Calculated properties

According to r2SCAN meta-GGA, Fe₃Mn₃BP₂ (P6̄2m) has a formation energy of -0.45 eV per atom.
According to r2SCAN+rVV10, iron gallium telluride (P6₃/mmc) (remark: the magnetic order is undecided) has a net magnetic moment of 1.20 μB per atom. Experiment gives it a saturation moment per atom of 0.8403 μB (single crystal, 3 K, vibrating sample magnetometry).
According to rev-vdW-DF2, RbAsSeS (Cm) has a theoretical band gap of 0.46 eV.
According to r2SCAN meta-GGA, sodium fluoride (P6₃/mmc) has a density of 2.86 g/cm³, an energy above competing phases of 46 meV/atom and a cohesive energy of 3.88 eV/atom. In the lab, NaF (Fm-3m) shows a cohesive energy of 181.8 kcal/mol. In the lab, NaF (villiaumite, cubic, Fm-3m) shows a density of 2.79 g/cm³.